Simulation summary

Formula; Space group; Case; Method; Remark; Result; observed
BaOsFeO6; P312; neutral O vacancy, 27-atom cell; r2SCAN+rVV10; doubtful: the cells may be in different spin or electronic states, so their differences needn't come from the stated change; "N(E) within ~0.4 eV of EF 0.271 states/eV per atom; spin polarisation near the Fermi level -25.19 %; total spin magnetic moment of the cell 12 Bohr magnetons"; -
Ti3Ir2NiInAl2; Amm2; -; GGA-PBEsol; -; lowest zone-centre optic mode frequency (negative when imaginary) 92.97 cm-1; -
C₅Hf₈N₃; R-3m; Va_C⁰ (site 2 of 3), 32-atom cell, μi = μi(pure element); MACE-MPA-0 (machine-learned potential); -; defect formation enthalpy ΔHf 2.1 eV; -
AlGaRu₂Ta₂; Amm2; -; optB88-vdW; -; N(E) within ~0.4 eV of EF 0.621 states/eV per atom; -
(11-20)-oriented AgAl₄Ge₂Y surface; R-3m; 4.2 Å thin film; HSE; -; calculated band gap 0.0 eV; -
BaCaIn₂Rh₄; P2/m; -; r²SCAN; -; calculated band gap 0.0 eV; -
AlAuHf; P31m; Heᵢ⁰, supercell size: 27 atoms; MS-PBEl; -; N(E) within ~0.4 eV of EF 0.408 states/eV per atom; -
Hf4TiZn5; P4/mmm; (110) surface, 4.6 Å film; r2SCAN+SOC; doubtful: it includes the strain energy of another functional's geometry; surface energy per unit area 2.0 J/m^2; -
α-lead(II) oxide; -; -; r2SCAN+rVV10; -; "cell length a 3.979 Å; cell parameter along the c axis 5.011 Å"; a = 3.963, c = 5.009 Å (182 K, diffraction)
BaTeSe; Imm2; neutral Ba vacancy (next to 3 Se and 4 Te), 36-atom cell, from the pure elements; GGA-PBEsol; doubtful: it relaxed to a cell whose proportions differ from the given one's by over 8%; defect formation enthalpy ΔHf 4.8 eV; -
HfS₂Se₂Ta; C2/m; 2D sheet, number of layers: 4; r2SCAN+D3(BJ); -; N(E) within ~0.2 eV of EF 0.387 states/eV per atom; -
CoPdNi3; R3m; -; r²SCAN; -; magnetic moment per atom 0.9 Bohr magnetons per atom; -
Hf₂In₃Zr; -; thin (010)-oriented layer, ~13 Å slab cut parallel to {110} of the tetragonal parent structure, with Sn occupying the outermost In sites; r²SCAN; doubtful; N(E) within ~0.2 eV of EF 0.588 states/eV per atom; -
H₁₀MgO₁₀P₂; P-1; Te_P, on 1 of 4 sublattice sites; HSE06+D3(BJ); -; "calculated largest spacing between adjacent energy levels near the Fermi level 2.506 eV; calculated gap between the highest occupied and lowest unoccupied levels 2.323 eV; total spin magnetic moment of the cell 1 Bohr magnetons; maximum local spin moment 0.102 Bohr magnetons"; -
NiTi; Pnma; -; r2SCAN+rVV10; -; volume 13 Å³/atom; NiTi (P21/m): volume = 13.70 Å³/atom (diffraction)
MnSe₄Sn; C2/m; 2D sheet, number of layers: 2; rVV10; -; energy of cleavage 0.4 J/m^2; -